First-principles data

Experiment gives CaFe2O4 (Pnma) a bulk modulus of 181 GPa (synchrotron powder diffraction in a diamond anvil cell). According to r2SCAN+U, CaFe2O4 [Cmcm] has a K_0 of 179 GPa. According to r²SCAN, cubic InLu [Pm-3m] has a ΔH_f of -0.5 eV atom⁻¹. At the PBE level, HfZrCo6B4 [P6/mmm] shows a ΔH_f of -0.6 eV atom⁻¹. According to HSE06, NaLiCu2O4 [Cm] has a theoretical E_g of 2.0 eV. In experiments on LiHF2 (R-3m), the formation enthalpy is -2.442 eV/atom (298.15 K, National Bureau of Standards evaluation of thermochemical data). According to HSE06, trigonal LiHF2 [P3_221] has a ΔH_f of -2.4 eV atom⁻¹. According to PBE, BeCO3 [P4122] has a volume of 10 Å³ per atom. At the r2SCAN+rVV10 level, triclinic Co2Sr3Te2O12 [P1] shows a density of 5.81 g cm⁻³, an energy above the lowest-energy combination of other phases of 104 meV/atom and an atomisation energy per atom of 4.81 eV atom⁻¹. At the PBE level, trigonal CaB2O3F2 [P31m] shows a net spin moment of 0.0 μ_B/atom. According to PBEsol+DMFT on the frontier bands at 600 K, paramagnetic, RbTiF4 [Cmcm] (kelvin: 600) has a paramagnetic DMFT energy gap in a low-energy model of the frontier bands of 6.5 eV, a long-time local moment m_z (frontier-band DMFT, PM phase) of 1 μ_B and a z component of the instantaneous local moment in frontier-band DMFT of 1 μ_B. In experiments on LiBO2 (P21/c), the optical gap is 7.56 eV (vacuum-UV transmission cutoff). In experiments on LiBO2 (phase not stated), the density is 2.18 g/cm³ (298 K, monoclinic). At the HSE06 level, monoclinic LiBO2 [P2_1] shows a theoretical E_g (direct) of 6.99 eV, a density of 2.14 g cm⁻³ and an energy above the lowest-energy combination of other phases of 17 meV/atom. At the r²SCAN level, Y2HfWO8 [C2] shows a density of 7.48 g cm⁻³, an energy above the lowest-energy combination of other phases of 29 meV/atom and an atomisation energy per atom of 7.19 eV atom⁻¹. According to r²SCAN, tetragonal TlLiCl2 [I4/mcm] has a density of 4.86 g cm⁻³, an energy above the lowest-energy combination of other phases of 30 meV/atom and an atomisation energy per atom of 3.16 eV atom⁻¹. At the r²SCAN level, trigonal Sr4LiAsSe3 [P3m1] shows a theoretical E_g of 1.7 eV. According to r2SCAN+rVV10, rhombohedral BiLiNa4 [R3m] has a ΔH_f of -0.3 eV atom⁻¹. According to PBE, KPt2Te2 [I4/mmm] has a volume of 27 Å³ per atom. According to r2SCAN+rVV10, orthorhombic Rb5I3BrCl [Imm2] has a volume of 44 Å³ per atom. According to r²SCAN, rhombohedral Cr4Mg2SeS7 [R3m] has a volume of 19 Å³ per atom. At the r2SCAN+D4 level, W3O2Cl14 [P-1] shows a net spin moment of 0.0 μ_B/atom. At the r²SCAN level, orthorhombic Ru3Ba4O10 [Cmce] shows a net spin moment of 0.0 μ_B/atom. At the PBE level, LiCr2MoO6 [P1] shows a density of 5.04 g cm⁻³, an energy above the lowest-energy combination of other phases of 118 meV/atom and an atomisation energy per atom of 5.42 eV atom⁻¹. In experiments on NiRbCl3 (P63/mmc), the ordered moment is 1.2 μB (for Ni, neutron diffraction). According to r2SCAN+rVV10, hexagonal NiRbCl3 [P6_3/mmc] has a highest magnetic moment on any atom of 1.59 μ_B, a μ_0M_s of 0.00 T and a FM stabilisation energy against the most favourable competing order of -10 meV per magnetic atom. At the r²SCAN level, MAB phase AlMo2B2 shows a net spin moment of 0.0 μ_B/atom. At the r²SCAN level, cubic Ga4Ni4Ca3 [I-43m] shows a volume of 18 Å³ per atom. According to r²SCAN, hexagonal BePaGe [P6_3/mmc] has a density of 9.69 g cm⁻³, an energy above the lowest-energy combination of other phases of -75 meV/atom, an atomisation energy per atom of 5.15 eV atom⁻¹ and a total DOS at the Fermi energy of 0.73 per eV per atom.